Computed values

When Ba₄Mo₂ReO₁₂ (R3̄m) is calculated with r2SCAN+U, the volume is 14 Å³ per atom.
When LiSbO₃ (Pnna) is calculated with r2SCAN, the volume is 11 Å³ per atom. When it is measured, the volume is 10.78 Å³/atom (diffraction).
When Ag2PtZrO5 (Pnma) is calculated with r2SCAN, the volume is 13 Å³ per atom.
When BaCo₃(P₂O₇)₂ (P2₁/c) is calculated with r2SCAN+U, the volume is 12 Å³ per atom. In the lab, it shows a volume of 11.99 Å³/atom (293 K, diffraction).
We ran r2SCAN on CrGa4Ge (C2/m) and found that its volume is 18 Å³ per atom.
When Ti₄CO₂ (C2/c) is calculated with r2SCAN+rVV10, the volume is 11 Å³ per atom.
When FeTa₂Te₆ (C2/m) is calculated with r2SCAN+rVV10, the volume is 27 Å³ per atom.
When Bi₂O₃ (R3m) is calculated with r2SCAN, the volume is 25 Å³ per atom. Experiment gives Bi2O3 (P-421c) a volume of 16.91 Å³/atom (diffraction).
When ZnSc₃HfNb₅N₁₀ (C222₁) is calculated with r2SCAN, the volume is 11 Å³ per atom.
When AgInS2 (R3m) is calculated with r2SCAN, the volume is 22 Å³ per atom. As measured, AgInS2 (R-3m) has a volume of 19.76 Å³/atom (diffraction).
When ordered Sc₀.₆In₀.₄N (Cmmm) is calculated with r2SCAN, the volume is 13 Å³ per atom.
We ran r2SCAN+rVV10 on ordered NiSe₀.₅S₀.₅ (Pbcm) and found that its volume is 15 Å³ per atom.